First-principles data

| Formula | Space group | System | Method | K$_{0}$ [GPa] | experimental value |
|---|---|---|---|---|---|
| trigonal SrMg$_{2}$Sb$_{2}$ | P$\bar{3}$m1, no. 164 | - | GGA-PBE | 38 | - |
| cubic NiTiF$_{6}$ | Fm$\bar{3}$m, no. 225 | - | PBE+U | 79 | - |
| cubic WMn | Pm$\bar{3}$m, no. 221 | - | MACE-MPA-0 (machine-learned potential) | 233 | - |
| rock-salt HfC | Fm$\bar{3}$m, no. 225 | at 3 GPa | PET-OMAD-S (machine-learned potential) | 242 | HfC (Fm-3m) at ambient pressure: bulk modulus 242 GPa (room-temperature experiment of Brown et al. 1966) |